Computed values

At the DFT-PBE level, AuCu3-type LaPb3 shows an orientationally averaged unscreened plasma frequency of 6.348 eV and an orientation-averaged ρλ product of 10.62 10⁻¹⁶ Ω m². At the DFT-PBEsol level, B2 CoAl (space group Pm-3m) shows an orientationally averaged unscreened plasma frequency of 4.067 eV, an orientation-averaged ρλ product of 16.73 10⁻¹⁶ Ω m², an isotropic Poisson ratio (VRH) of 0.246, a longitudinal wave velocity of the polycrystalline aggregate of 7.458 km/s, an aggregate shear-wave velocity VS of 4.329 km/s and an elastic-constant Debye temperature TD of 638.4 K. Experimentally, it has a Debye temperature of 630 K (calorimetric, adiabatic low-temperature calorimetry). At the DFT-PBE level, PdNiGe (space group P4/nmm) shows an orientationally averaged unscreened plasma frequency of 3.211 eV, a Drude ħω_p (ab-plane component) of 3.275 eV, an intraband plasma frequency ωp (E ∥ c) of 3.080 eV, an orientation-averaged ρλ product of 28.44 10⁻¹⁶ Ω m², a ρλ perpendicular to the c-axis of 26.54 10⁻¹⁶ Ω m² and a c-axis resistivity–mean free path product of 33.17 10⁻¹⁶ Ω m². At the DFT-PBEsol level, CsCl-type PdMn (remark: not the ground state) shows an orientationally averaged unscreened plasma frequency of 6.580 eV and an orientation-averaged ρλ product of 8.118 10⁻¹⁶ Ω m². At the DFT-PBE level, AlB2-type titanium diboride (remark: doubtful) shows an orientationally averaged unscreened plasma frequency of 3.571 eV, a Drude ħω_p (ab-plane component) of 3.675 eV and an intraband plasma frequency ωp (E ∥ c) of 3.355 eV. According to DFT-PBEsol, D022 niobium trialuminide (remark: doubtful) has an orientationally averaged unscreened plasma frequency of 1.654 eV and a c-axis resistivity–mean free path product of 64.56 10⁻¹⁶ Ω m². According to PBE+D3(BJ), hafnium ditelluride (space group P-3m1) (remark: doubtful) has an orientationally averaged unscreened plasma frequency of 2.897 eV. At the DFT-PBE level, Ru2PtCuAl2 (space group P4/mmm) shows an orientationally averaged unscreened plasma frequency of 4.726 eV, a Drude ħω_p (ab-plane component) of 5.098 eV, an orientation-averaged ρλ product of 8.613 10⁻¹⁶ Ω m² and a ρλ perpendicular to the c-axis of 7.014 10⁻¹⁶ Ω m². At the DFT-PBE level, La3PbC (space group Pm-3m) shows an orientationally averaged unscreened plasma frequency of 2.784 eV, an orientation-averaged ρλ product of 25.89 10⁻¹⁶ Ω m², an isotropic Poisson ratio (VRH) of 0.227, a longitudinal wave velocity of the polycrystalline aggregate of 3.936 km/s, an aggregate shear-wave velocity VS of 2.340 km/s and an elastic-constant Debye temperature TD of 251.6 K. According to DFT-PBEsol, NaIn3 (space group Pm-3m) (lattice fixed to that of NaPb3) has an orientationally averaged unscreened plasma frequency of 7.906 eV and an orientation-averaged ρλ product of 9.069 10⁻¹⁶ Ω m². According to DFT-PBEsol, Co2ZrV2 (space group I4/mmm) (remark: doubtful) has an orientationally averaged unscreened plasma frequency of 2.294 eV, a Drude ħω_p (ab-plane component) of 2.504 eV and an intraband plasma frequency ωp (E ∥ c) of 1.800 eV. According to DFT-PBEsol, V2C (space group P-3m1) (remark: doubtful) has an orientationally averaged unscreened plasma frequency of 2.446 eV, an intraband plasma frequency ωp (E ∥ c) of 2.527 eV and a c-axis resistivity–mean free path product of 22.45 10⁻¹⁶ Ω m². At the DFT-PBEsol level, L12 PdCu3 shows an orientationally averaged unscreened plasma frequency of 7.006 eV, an orientation-averaged ρλ product of 7.978 10⁻¹⁶ Ω m², an isotropic Poisson ratio (VRH) of 0.351, a longitudinal wave velocity of the polycrystalline aggregate of 5.014 km/s, an aggregate shear-wave velocity VS of 2.404 km/s and an elastic-constant Debye temperature TD of 349.3 K. Experimentally, PdCu3 (Fm-3m) has a Debye temperature of 323 K (calorimetric, disordered). According to DFT-PBEsol, W3GaC (space group Pm-3m) has an orientationally averaged unscreened plasma frequency of 5.048 eV, an orientation-averaged ρλ product of 10.57 10⁻¹⁶ Ω m², an isotropic Poisson ratio (VRH) of 0.320, a longitudinal wave velocity of the polycrystalline aggregate of 5.358 km/s, an aggregate shear-wave velocity VS of 2.757 km/s and an elastic-constant Debye temperature TD of 381.7 K.